First-principles data

Within DFT (r2SCAN), orthorhombic Al2YLaO6 [Pmma, No. 51] (Pmma ordering, 67% unlike pairs) is found to have a ρ of 5.967 g/cm^3, a mean distance to the closest neighbouring atom of 1.982 Å, a lattice constant a of 7.467 Å, a cell parameter along the b axis of 5.289 Å and a length of lattice vector c of 5.324 Å. tetragonal Ru2V2Ti2ZrHf [P-4m2, No. 115] was studied in MS-PBEl, where its density of states N(E) averaged over approximately E_F ± 0.4 eV equals 0.717 states/eV per atom and its maximum local spin moment equals 2.127 Bohr magnetons. tetragonal Al3InRh4 [P4/mmm, No. 123] (-3% biaxial strain parallel to (001)) was studied in DFT (r2SCAN), where its lattice constant a equals 4.140 Å, its length of lattice vector c equals 6.474 Å, its ρ equals 9.091 g/cm^3, its mean distance to the closest neighbouring atom equals 2.597 Å, its shortest bond length from Al to its first coordination sphere equals 2.565 Å and its distance from aluminum to the furthest atom in its first coordination sphere equals 3.237 Å. Within WC, monoclinic Sr3WO6 (tristrontium tungstate) [C2/m, No. 12] (remark: doubtful: it includes the strain energy of another functional's geometry) is found to have a formation energy from the elements of -2.80 eV/atom. Within hybrid DFT (HSE06), monoclinic ZnMgO2 [C2/m, No. 12] is found to have a calculated direct gap E_g,dir of 4.059 eV. Experiment gives ZnMgO2 (alloy, P63mc) a band gap of 4.5 eV (film). Ge3Sn3Si2 [Cm] was studied in DFT-PBEsol (remark: doubtful: the gap is so narrow that the bands may be crossed or inverted), where its calculated direct gap E_g,dir equals 0.108 eV. Within HSE06+D3, C4H12CuN2O4 [P21/c] (at 2 GPa) is found to have a lattice constant a of 5.261 Å, a cell parameter along the b axis of 10.03 Å, a length of lattice vector c of 6.909 Å, a ρ of 2.035 g/cm^3, a mean distance to the closest neighbouring atom of 1.146 Å and a shortest bond length from Cu to its first coordination sphere of 1.952 Å. In experiments on C4H12CuN2O4 (P21/c), a = 5.452, b = 10.22, c = 7.518 Å (single crystal, 295 K, single-crystal X-ray diffraction, on the paper's own axes). Within PET-OMat-S (machine-learned potential), rhombohedral Cu3Ag2Co2 [R3m, No. 160] is found to have a lowest ω_opt(Γ) (< 0 if imaginary) of 38.73 cm-1. antiperovskite SnSr3O (-1% biaxial strain parallel to (001)) was studied in DFT-PBEsol, where its spectral reflectance at 589 nm equals 39.38 %, its index of refraction at 589 nm equals 3.382, its imaginary refractive index (589 nm) equals 1.764, its index of refraction at 193 nm equals 0.875 and its imaginary refractive index (193 nm) equals 1.401. monoclinic MgV2O6 (magnesium metavanadate) [C2/m, No. 12] was studied in MVS, where its absorption edge at α = 10 μm⁻¹ equals 3.489 eV, its spectral reflectance at 589 nm equals 15.07 %, its index of refraction at 589 nm equals 2.269, its imaginary refractive index (589 nm) equals 0.000, its index of refraction at 193 nm equals 1.852 and its imaginary refractive index (193 nm) equals 1.243. Zr5WZn2 [I4/mmm] (-1% biaxial strain in the (110) plane) was studied in CHGNet 0.3.0 (machine-learned potential), where its E(ε) − E(0) equals 0.848 meV/atom and its average in-plane stress (tensile positive) equals -0.653 GPa. Within mBEEF, orthorhombic Pt5Mn [Cmmm, No. 65] (remark: doubtful: it includes the strain energy of another functional's geometry) is found to have a formation energy from the elements of -0.37 eV/atom. Within BEEF-vdW, trigonal NiCo2Nb3Si3 [P3m1, No. 156] is found to have a density of states N(E) averaged over approximately E_F ± 0.2 eV of 0.463 states/eV per atom. Within DFT-PBEsol, tetragonal Bi2GdO4Cl [P4/mmm, No. 123] (-3% biaxial strain parallel to (001)) (remark: without LO-TO splitting) is found to have a highest Γ-point phonon frequency of 554 cm-1. Within DD-r2SCANH, rhombohedral SnSc2ZnO6 [R3, No. 146] is found to have an absorption edge at α = 10 μm⁻¹ of 6.494 eV, a spectral reflectance at 589 nm of 10.01 %, an index of refraction at 589 nm of 1.926, an imaginary refractive index (589 nm) of 0.000, an index of refraction at 193 nm of 2.449 and an imaginary refractive index (193 nm) of 0.134. Within DFT (LDA), triclinic C8H12O4 [P-1, No. 2] (at p = 2 GPa) (remark: doubtful) is found to have a m_h* (harmonic average over directions) of 2.181 m0. cubic AuTiF6 [Fm-3m, No. 225] was studied in DFT (LDA), where its density of states N(E) averaged over approximately E_F ± 0.2 eV equals 0.665 states/eV per atom. Within SOGGA11, tetragonal Al4P3Bi [I-42m, No. 121] is found to have a bulk modulus of 76 GPa. Within r2SCAN+D3(BJ), Ga4N2PAs [Pmm2] is found to have a ρ of 4.263 g/cm^3, a mean distance to the closest neighbouring atom of 1.955 Å, a lattice constant a of 3.503 Å, a length of lattice vector c of 6.278 Å and an average Ga-site bond length (first coordination sphere) of 1.898 Å. Within optB88-vdW, trigonal Mo2Nb2CN3 [P3m1, No. 156] (at p = 6 GPa) is found to have a volume of 10.7 Å3/atom. Within HSEsol, tetragonal ZrZnN2 [I41/amd, No. 141] is found to have a calculated E_g of 1.65 eV. VSeTe [P-3m1] (on the lattice of MoSeTe) was studied in PBEsol+DMFT, where its largest persistent d-electron local moment in the paramagnet equals 0.763 Bohr magnetons, its largest instantaneous d-shell moment m_inst equals 2.007 Bohr magnetons and its QP mass enhancement equals 1.654. Within MGGAC, tetragonal PbCoSc2 [P4/mmm, No. 123] (remark: doubtful) is found to have a magnetic moment of 0.16 μB/atom. Within DFT (r2SCAN), tetragonal Cs2GeCl5Br [I4mm, No. 107] is found to have a lattice constant a of 7.420 Å, a length of lattice vector c of 10.27 Å, a ρ of 3.499 g/cm^3 and a mean distance to the closest neighbouring atom of 2.638 Å. tetragonal SnTaTi2 [P42/mmc, No. 131] (+2% equibiaxial strain in (001), other strain components zero) was studied in hybrid DFT (HSE06), where its density of states N(E) averaged over approximately E_F ± 0.2 eV equals 1.291 states/eV per atom, its E(ε) − E(0) equals 13.08 meV/atom and its average in-plane stress (tensile positive) equals 5.476 GPa. tetragonal Ni9Pt2Co [P4/mmm, No. 123] (uniaxial strain ∥ [100]: +0.8%) was studied in SevenNet-0 (machine-learned potential), where its E(ε) − E(0) equals 0.234 meV/atom and its longitudinal stress in uniaxial tension (+) or compression (−) equals 0.813 GPa. Within DFT-PBEsol, hexagonal Bi2Hf6As [P-62m, No. 189] is found to have a density of states N(E) averaged over approximately E_F ± 0.2 eV of 0.762 states/eV per atom, a Hill shear modulus of 41.97 GPa, an aggregate Young's modulus Y (VRH) of 112.6 GPa, a C11 of 168.4 GPa, a C12 of 98.43 GPa and a C13 of 96.92 GPa. Within rVV10, C16H24Cl4CuN2 [C2] (remark: doubtful) is found to have a m_h* (harmonic average over directions) of 7.082 m0. C5BCl2MnO5 [Fdd2] (at 2 GPa) was studied in optB88-vdW, where its volume equals 14.2 Å3/atom. Measurements on C5BCl2MnO5 (Fdd2) at ambient pressure find a volume of 17.30 Å³/atom (173 K, diffraction). Al2Ti2O7 [C2/m] was studied in TASK, where its calculated direct gap E_g,dir equals 4.086 eV. Sc3CoCd [P63/mmc] was studied in hybrid DFT (HSE06), where its calculated E_g equals 0.00 eV. Within DFT (r2SCAN), tetragonal AuMnSc2C [P4/mmm, No. 123] (remark: not the ground state) is found to have a density of states N(E) averaged over approximately E_F ± 0.2 eV of 0.390 states/eV per atom and a spin polarization around the Fermi energy of 21.63 %.